Simulation summary

Formula  Space group  System  Method  Result  expt.
Cm2Zr3O9  P1, No. 1  -  r²SCAN  energy of formation -3.63 eV/atom  -
cesium thioantimonate(V)  Cmc21, No. 36  gap: HSE06  the Bethe-Salpeter equation (on r2SCAN's bands, from HSE06's gap)  photon energy of the first bright exciton (counted from HSE06's gap) 2.53 eV  -
rubidium nickel palladium fluoride (Rb2NiPdF6)  R-3m, No. 166  -  r2SCAN+U  volume 15.6 Å³/atom  -
ordered Cs0.5K0.5CrTe2  R-3m, No. 166  -  r²SCAN  bulk modulus 35 GPa  -
lead magnesium oxide (PbMgO3)  R3c, No. 161  -  HSE  computed least direct gap 2.20 eV; density 7.76 g/cm³; energy above competing phases 4 meV/atom  -
TcMnAs  Pnma  -  r²SCAN  volume 15.4 Å³/atom  -
sodium lanthanum vanadium oxide (NaLaVO4)  P4/nmm, No. 129  -  r2SCAN+U  energy of formation -2.85 eV/atom  -
potassium indium bromide (KInBr2)  Pnma, No. 62  -  r2SCAN+rVV10  density 3.97 g/cm³; energy above competing phases 37 meV/atom; cohesive energy 2.96 eV/atom  -
MnF2  Pa-3  -  r2SCAN+U  volume 12.0 Å³/atom  MnF2 (P42/mnm): volume = 13.10 Å³/atom (diffraction)
Ba3SiO2  P-42m  -  r²SCAN  density 5.09 g/cm³; energy above competing phases 32 meV/atom; cohesive energy 4.77 eV/atom  -
Cs2HgSiO4  I-4  -  r2SCAN+rVV10  density 6.28 g/cm³; energy above competing phases 39 meV/atom; cohesive energy 4.30 eV/atom  -
potassium vanadium chloride (KVCl3)  P-1, No. 2  -  r2SCAN+U  density 2.56 g/cm³; energy above competing phases -13 meV/atom  -
gold indium oxide (AuInO2)  R-3m, No. 166  -  r2SCAN+rVV10  bulk modulus 146 GPa  -
strontium iridium silicide (Sr2IrSi3)  P6/mmm, No. 191  -  r²SCAN  volume 23.1 Å³/atom  -
lithium indium selenide (LiIn5Se8)  P-42m, No. 111  -  r²SCAN  volume 28.8 Å³/atom  -
nickel manganese bromide (Ni2MnBr6)  P-31m, No. 162  -  r2SCAN+U  density 4.56 g/cm³; energy above competing phases 8 meV/atom  -